Simulation summary

Within PET-OMat-S (machine-learned potential), InB4N5 (Imm2) (at 4.5 GPa) is found to have a volume of 7.3 Å^3/atom.

Within DFT (LDA), YAgO2 (P63/mmc) is found to have a volume of 15.5 Å^3/atom.

SrTiBr6 (R-3m) was studied in DFT (PBEsol) (remark: without LO-TO splitting), where its ω_max(Γ) equals 270 cm^-1.

trigonal ordered In0.25Al0.75P (P3m1, No. 156) was studied in hybrid DFT (HSE06) (remark: without LO-TO splitting), where its ω_max(Γ) equals 466 cm^-1.

Within DFT (PBEsol), trigonal sodium hexachlorotitanate (Na2TiCl6) (P-3m1, No. 164) (remark: doubtful: two programs disagree under PBEsol) is found to have a volume of 25.7 Å^3/atom.

trigonal CuCd5 (P-3m1, No. 164) (at the lattice parameters of Ag5Cu) was studied in DFT (r2SCAN), where its calculated VBM–CBM gap equals 0.00 eV.

palmierite-type strontium orthovanadate (+1.5% equibiaxial strain in (10-10)) was studied in PET-MAD-S 1.6 (machine-learned potential), where its volume equals 14.3 Å^3/atom. Measurements on unstrained Sr3V2O8 (R-3m) find a volume of 14.10 Å³/atom (diffraction).

1T-niobium diselenide was studied in r2SCAN+D3(BJ), where its lowest zone-centre optic mode frequency (negative when imaginary) equals 153.5 cm^-1.